| compound | symmetry | experimental value | theory | result |
|---|---|---|---|---|
| V2C | Pbcn | VC0.5 (alloy, orthorhombic, Pbcn): Debye temperature 490 K (calorimetric) | revPBE+D3 | longitudinal sound velocity 8.62 km s⁻¹; transverse sound speed cT 4.73 km s⁻¹; Debye temperature TD 719 K |
| full-Heusler LiPd₂Ge | - | Debye temperature 244 K (from the heat capacity's T³ term, on a polycrystal) | AM05 | longitudinal sound velocity 4.57 km s⁻¹; transverse sound speed cT 1.96 km s⁻¹; Debye temperature TD 259 K |
| beta-gallium(II) sulfide | - | Debye temperature 215 K (hexagonal) | optB88-vdW | longitudinal sound velocity 4.04 km s⁻¹; transverse sound speed cT 2.36 km s⁻¹; Debye temperature TD 256 K |
| Magnéli phase tetravanadium heptoxide | - | Debye temperature 729 K | PBE+D3 | longitudinal sound velocity 8.26 km s⁻¹; transverse sound speed cT 4.27 km s⁻¹; Debye temperature TD 659 K |
| La3Te4 | I-43d | Debye temperature 205 K (calorimetric, low-temperature heat capacity) | BEEF-vdW | longitudinal sound velocity 3.39 km s⁻¹; transverse sound speed cT 1.81 km s⁻¹; Debye temperature TD 187 K |
| hexagonal PrNi₅ | No. 191 | Debye temperature 230 K (hexagonal) | revPBE+D3 | longitudinal sound velocity 5.37 km s⁻¹; transverse sound speed cT 2.91 km s⁻¹; Debye temperature TD 404 K |
| tetragonal ZrSiS (zirconium silicon sulfide) | No. 129 | - | rVV10 | longitudinal sound velocity 7.01 km s⁻¹; transverse sound speed cT 4.20 km s⁻¹; Debye temperature TD 529 K |
| full-Heusler Ni₂HfSn | No. 225 | Debye temperature 280 K (Heusler) | r²SCAN | longitudinal sound velocity 4.64 km s⁻¹; transverse sound speed cT 2.22 km s⁻¹; Debye temperature TD 297 K |
| spinel FeCr2S4 | Fd-3m | Debye temperature 250 K (cubic spinel, Moessbauer Debye temperature, Moessbauer spectroscopy) | RPBE | longitudinal sound velocity 5.81 km s⁻¹; transverse sound speed cT 3.21 km s⁻¹; Debye temperature TD 406 K |
| Nb₂AlC MAX phase | No. 194 | longitudinal speed of sound 7165 m/s (211 MAX phase), transverse speed of sound 4.31 km/s (by ultrasonic pulse echo, on a polycrystal), Debye temperature 540 K (211 MAX phase, calorimetric) | GGA-PBEsol | longitudinal sound velocity 7.30 km s⁻¹; transverse sound speed cT 4.33 km s⁻¹; Debye temperature TD 586 K |
| BaMn2P2 | I4/mmm | Debye temperature 348 K (ThCr2Si2-type tetragonal, single crystal, calorimetric, low-temperature heat capacity) | optB88-vdW | longitudinal sound velocity 4.60 km s⁻¹; transverse sound speed cT 2.75 km s⁻¹; Debye temperature TD 334 K |
| LaNiC2 | Amm2 | Debye temperature 445 K (orthorhombic Amm2, calorimetric, low-temperature specific heat) | vdW-DF3-opt2 | longitudinal sound velocity 6.10 km s⁻¹; transverse sound speed cT 3.46 km s⁻¹; Debye temperature TD 476 K |
| CdSb-type zinc monoantimonide | - | longitudinal speed of sound 3.912 km/s (300 K, Hill average of the ultrasonic elastic constants of Balazyuk et al.), transverse speed of sound 2.245 km/s (300 K, Hill average of the ultrasonic elastic constants of Balazyuk et al.), Debye temperature 225 K (orthorhombic, 80 K) | MS2 | longitudinal sound velocity 3.91 km s⁻¹; transverse sound speed cT 2.20 km s⁻¹; Debye temperature TD 253 K |
| stibnite (antimony trisulfide) | - | Debye temperature 310 K (orthorhombic) | r2SCAN+D3 | longitudinal sound velocity 3.32 km s⁻¹; transverse sound speed cT 1.92 km s⁻¹; Debye temperature TD 209 K |
| monoclinic copper germanium sulfide | - | longitudinal speed of sound 5.66 km/s (298 K, ultrasonic), Debye temperature 254 K (300 K) | SCAN | longitudinal sound velocity 5.45 km s⁻¹; transverse sound speed cT 2.89 km s⁻¹; Debye temperature TD 362 K |
| rock salt europium monoxide | - | - | r²SCAN | longitudinal sound velocity 4.72 km s⁻¹; transverse sound speed cT 2.74 km s⁻¹ |
| γ-silicon nitride | - | longitudinal speed of sound 12.55 km/s (cubic spinel (gamma), ceramic, Brillouin scattering), transverse speed of sound 7.84 km/s (cubic spinel (gamma), ceramic, Brillouin scattering); Si3N4 (phase not stated): Debye temperature 1150 K | vdW-DF2 | longitudinal sound velocity 12.3 km s⁻¹; transverse sound speed cT 7.86 km s⁻¹; Debye temperature TD 1232 K |
| cubic MgO (magnesium oxide) | No. 225 | longitudinal speed of sound 9.57 km/s, transverse speed of sound 6.05 km/s (periclase, 298 K, isotropic aggregate (VRH)), Debye temperature 945 K (300 K, from elastic constants) | vdW-DF-cx | longitudinal sound velocity 9.51 km s⁻¹; transverse sound speed cT 5.95 km s⁻¹; Debye temperature TD 920 K |
| rutile NiF2 | P42/mnm | longitudinal speed of sound 6.147 km/s (rutile, 300 K, isotropic Hill average from single-crystal elastic constants, ultrasonic pulse), transverse speed of sound 3.088 km/s (rutile, 300 K, isotropic Hill average from single-crystal elastic constants, ultrasonic pulse), Debye temperature 459 K (single crystal, from elastic constants) | vdW-DF2 | longitudinal sound velocity 5.90 km s⁻¹; transverse sound speed cT 2.92 km s⁻¹; Debye temperature TD 417 K |
| tetragonal PtHg₂ | No. 123 | Debye temperature 167 K (tetragonal, from two-phase Hg63Pt37 sample, Mössbauer recoil-free fraction) | GGA-PBE | longitudinal sound velocity 2.90 km s⁻¹; transverse sound speed cT 1.35 km s⁻¹; Debye temperature TD 155 K |
| Ni3Sn-type Mg₀.₇₅Cd₀.₂₅ | - | Debye temperature 290 K (measured at about half the Debye temperature) | vdW-DF3-opt2 | longitudinal sound velocity 4.35 km s⁻¹; transverse sound speed cT 2.35 km s⁻¹; Debye temperature TD 282 K |
| YAG (YAG) | - | longitudinal speed of sound 8.6 km/s (Voigt-Reuss-Hill average of measured elastic constants), transverse speed of sound 4.95 km/s (Voigt-Reuss-Hill average of measured elastic constants), Debye temperature 741 K (garnet, single crystal, from elastic constants, from measured elastic constants, Brillouin scattering) | r2SCAN+D3 | longitudinal sound velocity 8.66 km s⁻¹; transverse sound speed cT 5.00 km s⁻¹; Debye temperature TD 750 K |
| potassium blue bronze (K₃Mo₁₀O₃₀) | - | K0.30MoO3 (alloy, C2/m): Debye temperature 320 K (calorimetric, low-temperature specific heat) | r2SCAN+D4 | longitudinal sound velocity 4.96 km s⁻¹; transverse sound speed cT 2.97 km s⁻¹; Debye temperature TD 371 K |
| Fe2As | P4/nmm | Debye temperature 296 K (polycrystal, calorimetric, low-temperature specific heat) | LDA | longitudinal sound velocity 5.53 km s⁻¹; transverse sound speed cT 2.50 km s⁻¹; Debye temperature TD 363 K |